Ga3Ni2Co in #164 / r2SCAN / E_form: -0.30 eV atom⁻¹
Sc3PtTeI2 in #160 / r2SCAN+rVV10 / E_form: -1.25 eV atom⁻¹
TiNb7B8S8 in P3m1 / r2SCAN / E_form: -0.97 eV atom⁻¹
Ba2SrPd2 in R-3m / r2SCAN / E_form: -0.45 eV atom⁻¹
AgSmSe2 in #113 / r2SCAN+rVV10 / E_form: -1.42 eV atom⁻¹
Cs3H2F4I in #38 / r2SCAN / E_form: -2.27 eV atom⁻¹
BiYCl6 in #146 / r2SCAN+rVV10 / E_form: -1.94 eV atom⁻¹
LiInI4O12 in #2 / HSE06+D3 / E_form: -0.65 eV atom⁻¹
ZrTa3C4 in R-3m / r2SCAN / E_form: -0.79 eV atom⁻¹
AlLi3N2 in #206 / r2SCAN / E_form: -0.99 eV atom⁻¹ [observed: formation enthalpy -568 kJ/mol, or -0.981 eV/atom (298 K, calorimetry)]
La2Li3P3 in #166 / r2SCAN / E_form: -1.32 eV atom⁻¹
ZnPt in #221 / r2SCAN / E_form: -0.58 eV atom⁻¹
Rh3Ga4 in R-3m / r2SCAN / E_form: -0.64 eV atom⁻¹
MoLuO4Cl in #2 / r2SCAN / E_form: -2.70 eV atom⁻¹
Al2ZnS4 in #25 / r2SCAN / E_form: -1.14 eV atom⁻¹
rock-salt BaO in Fm-3m / HSE06 / E_form: -2.56 eV atom⁻¹ [observed: formation enthalpy -548 kJ/mol, or -2.84 eV/atom (298.15 K)]
BiRbCl4 in #13 / r2SCAN+rVV10 / E_form: -1.61 eV atom⁻¹
BaRaLi2H6 in #225 / r2SCAN / E_form: -0.59 eV atom⁻¹
ThTcRuP2 in Pnma / r2SCAN / E_form: -1.00 eV atom⁻¹
RbGeCl3 in #11 / r2SCAN+rVV10 / E_form: -1.56 eV atom⁻¹
GaNiAcGe2 in #107 / r2SCAN / E_form: -0.62 eV atom⁻¹
FeMoP in #62 / r2SCAN / E_form: -0.46 eV atom⁻¹
PdHfMgLi in #216 / r2SCAN / E_form: -0.31 eV atom⁻¹
Y2PCl2 in #166 / rev-vdW-DF2 / E_form: -2.13 eV atom⁻¹